First-principles data

* barium rhodium phosphide BaRh2P2 [I4/mmm]: r²SCAN volume per atom 19.8 A^3/atom
* lithium thallium fluoride LiTl2F3 [Cmcm]: HSEsol calculated VBM–CBM gap 3.20 eV
* brookite TiO2: r²SCAN heat of formation -3.32 eV atom⁻¹; vs lab value: formation enthalpy = -941.8 kJ/mol (brookite, 298 K)
* RhSbP [P2_1/c]: r²SCAN calculated VBM–CBM gap 0.54 eV
* EuB2O3F2 [Pnc2]: r2SCAN+U, with Eu²⁺ and U = 5 eV position of the lowest unoccupied 4f level (r2SCAN+U) 13.5 eV, position of the highest occupied 4f level (r2SCAN+U) 2.7 eV
* lithium lanthanum nickel nitride Li5La2Ni2N4 [I4/mmm]: r²SCAN (remark: the magnetic order is undecided) total magnetic moment per atom 0.08 μB/atom
* lead thorium oxide PbThO3 [P4/nmm]: r²SCAN mass density 9.37 g/cm³, E_coh per atom 6.45 eV atom⁻¹
* magnesium hafnium oxide Mg2HfO4 [Imma]: r²SCAN mass density 5.90 g/cm³, energy above the convex hull of competing phases 66 meV/atom, E_coh per atom 6.28 eV atom⁻¹
* lithium vanadium arsenide Li2VAs2 [P-3m1]: r²SCAN heat of formation -0.56 eV atom⁻¹
* calcium cadmium arsenide Ca2CdAs2 [Cmc2_1]: HSE calculated lowest direct bandgap 1.63 eV; vs lab value: band gap = 1.0 eV (UV/vis absorption)
* LuSc2Ni4Sb3 [P3m1]: GGA-PBE total magnetic moment per atom 0.00 μB/atom
* titanium cobalt boride TiCo3B2 [P6/mmm]: r²SCAN largest atom-resolved magnetic moment 0.52 μ_B, spontaneous magnetization 0.00 T, absolute DOS spin polarization at EF 0.0 %, energy by which FM order is favored over the best competing order -2 meV per magnetic atom